According to rVV10, rhombohedral Sn₄As₃ (R3̄m) (remark: without LO-TO splitting) has a maximum zone-center phonon frequency (no LO-TO splitting) of 159 cm^-1. In the lab, Sn4As3 (R3m) shows a highest zone-centre phonon of 178 cm⁻¹ (single crystal, polarized Raman). At the PET-MAD, harmonic, on a structure that the potential relaxed and DFT didn't level, gahnite (zinc aluminate) (remark: without LO-TO splitting) shows a maximum zone-center phonon frequency (no LO-TO splitting) of 762 cm^-1. When ZnAl2O4 (Fd-3m) is measured, the highest zone-centre phonon is 758 cm⁻¹ (single crystal, Raman). According to B3LYP, layered LiCoO2 (R-3m) (remark: without LO-TO splitting) has a maximum zone-center phonon frequency (no LO-TO splitting) of 612 cm^-1. As measured, it has a highest zone-centre phonon of 594 cm⁻¹ (powder, Raman mapping). According to HSEsol, spinel mercury chromium sulfide (remark: without LO-TO splitting) has a maximum zone-center phonon frequency (no LO-TO splitting) of 398 cm^-1. At the B3LYP level, xenotime thulium phosphate (remark: without LO-TO splitting) shows a maximum zone-center phonon frequency (no LO-TO splitting) of 1055 cm^-1. In experiments on it, the highest zone-centre phonon is 1065 cm⁻¹ (single crystal, 295 K, polarised Raman scattering). At the optB86b-vdW level, 1T-vanadium diselenide (remark: without LO-TO splitting) shows a maximum zone-center phonon frequency (no LO-TO splitting) of 338 cm^-1. According to r²SCAN+D3, rock-salt lithium hydride (remark: without LO-TO splitting) has a maximum zone-center phonon frequency (no LO-TO splitting) of 651 cm^-1. In experiments on it, the highest zone-centre phonon is 590.4 cm⁻¹ (zone-centre TO phonon). At the HSEsol level, ceria (cerium dioxide) (Fm3̄m) (remark: without LO-TO splitting) shows a maximum zone-center phonon frequency (no LO-TO splitting) of 462 cm^-1. Experimentally, CeO2 (Fm-3m) has a highest zone-centre phonon of 464 cm⁻¹ (cubic fluorite, ceramic, 300 K, Raman scattering).